Task: estimate the HSEsol result for diaspore (AlO(OH)) [Pnma].
Answer: bulk modulus K 169 GPa
Experimentally, AlO(OH) (Pnma) has a bulk modulus of 145.3 GPa (ultrasonics by Haussühl).

Task: estimate the vdW-DF3-opt2 result for cubic EuF$_{2}$ (remark: without LO-TO splitting).
Answer: maximum zone-center phonon frequency (no LO-TO splitting) 281 cm⁻¹